Simulation summary

As measured, CdS (P63mc) has an ionisation energy of 7.26 eV (photoemission). Calculations on a wurtzite cadmium monosulfide(10-10) slab (d_slab = 10.7 Å) with PBE0@PBE yield an ionization energy of 6.95 eV. Calculations on a sheet of SnPS3 (R-3, No. 148) (layer count 2) with LDA yield an ionization energy of 5.73 eV. With LDA, we obtain for a sheet of boron nitride (P-6m2, No. 187) (layer count 3) an ionization energy of 6.03 eV. When ZnTe (phase not stated) is measured, the ionisation energy is 5.76 eV (photothreshold). Calculations on a wurtzite zinc telluride(10-10) slab (d_slab = 7.4 Å) with PBEsol yield an ionization energy of 5.20 eV. With PBE, we obtain for an ordered PbS0.5Se0.5(11-20) slab (R-3m, No. 166) (d_slab = 4.3 Å) an ionization energy of 4.81 eV. Calculations on a sheet of Pb2Sn2I7Br with PBE (remark: doubtful) yield an ionization energy of 6.16 eV. With AM05, we obtain for the (100) surface of Mg5SSe3Te (Imm2) (6.4 Å film) an ionization energy of 5.12 eV. With r²SCAN+D4, we obtain for the (11-20) facet of magnesium sulfide (MgS2) (R-3m, No. 166) (d_slab = 10.0 Å) an ionization energy of 5.19 eV. With PBE, we obtain for the (10-10) facet of gallium aluminum nitride (Ga5AlN6) (P31m, No. 157) (d_slab = 14.4 Å) an ionization energy of 5.90 eV. Experimentally, In2O3 (Ia-3) has an ionisation energy of 8.15 eV. With PBE, we obtain for a corundum-type diindium trioxide(0001) slab (d_slab = 9.8 Å) an ionization energy of 6.44 eV. Calculations on neutral antisite Se on the Te sublattice in a sheet of InGaSeTe (36 atoms per supercell) with BLYP (remark: doubtful) yield an ionization energy of 4.76 eV. With PBEsol+SOC, we obtain for a sheet of GeHfO3 an ionization energy of 5.79 eV. Calculations on an Al3As2Sb(11-20) slab (P3m1, No. 156) (d_slab = 4.2 Å) with PBE yield an ionization energy of 5.44 eV. With PBEsol, we obtain for the (001) facet of sodium silicide (NaSi2) (P4_132, No. 213) (d_slab = 6.4 Å) an ionization energy of 4.13 eV. Calculations on a sheet of Al4In2Te3Se3 with r²SCAN (remark: doubtful) yield an ionization energy of 5.66 eV. Calculations on the (110) facet of cesium potassium selenide (CsKSe) (F-43m, No. 216) (d_slab = 14.2 Å) with PBEsol yield an ionization energy of 3.37 eV. With PBE+D4, we obtain for a sheet of InGaSSe (R3m, No. 160) (layer count 3) (remark: doubtful) an ionization energy of 5.83 eV. Calculations on an ordered Sn0.5Si0.5O2(110) slab (C222_1, No. 20) (d_slab = 5.1 Å) with LDA yield an ionization energy of 8.52 eV. With PBE+D3(BJ), we obtain for a sheet of diarsenic tritelluride (C2/m, No. 12) (layer count 3) an ionization energy of 4.73 eV. With rSCAN, we obtain for a zinc-blende aluminum monophosphide(110) slab (d_slab = 11.6 Å) an ionization energy of 6.07 eV. Calculations on a phenacite-type trigermanium tetranitride(0001) slab (d_slab = 6.2 Å) with r²SCAN yield an ionization energy of 6.51 eV. With HSE06, we obtain for a sheet of BiSbTe3 (P2/m) (1 layer) an ionization energy of 5.37 eV. Calculations on the (010) surface of monoclinic ZrO2 (P21/c) (10.4 Å film) with HSE06@PBE yield an ionization energy of 4.69 eV. Experiment gives SnS2 (P-3m1) an ionisation energy of 6.54 eV. With r²SCAN+rVV10, we obtain for a sheet of berndtite (stannic sulfide) (P-3m1, No. 164) (layer count 4) an ionization energy of 7.05 eV. With LDA+SOC, we obtain for a sheet of TiAsI (P3m1, No. 156) (1 monolayer) (remark: doubtful) an ionization energy of 5.48 eV. With r²SCAN+D3(BJ), we obtain for a sheet of WMoS2Se2 (Pm) (2 layers) an ionization energy of 5.36 eV. With PBEsol, we obtain for the (001) surface of Cd2P3I (C2/c) (11.1 Å film) (remark: doubtful: a missing or small moment may come from starting with too little spin, or none) an ionization energy of 4.99 eV. With revPBE+D3(BJ), we obtain for the (100) surface of rutile GeO2 (P42/mnm) (11.1 Å film) an ionization energy of 8.26 eV. Calculations on the (0001) surface of ilmenite-type LiNbO3 (R-3) (18.5 Å film) with vdW-DF yield an ionization energy of 6.76 eV. Measurements on MoS2 (2H monolayer, P63/mmc) find an ionisation energy of 6.02 eV (monolayer, UPS). With r²SCAN+rVV10, we obtain for a sheet of rhombohedral moly disulfide (layer count 2) (remark: doubtful) an ionization energy of 5.62 eV. Calculations on a CdZnSSe(11-20) slab (P3m1, No. 156) (d_slab = 6.1 Å) with PBE yield an ionization energy of 5.93 eV. Calculations on a rock-salt strontium monosulfide(110) slab (Fm-3m, No. 225) (d_slab = 8.5 Å) with r²SCAN yield an ionization energy of 4.35 eV.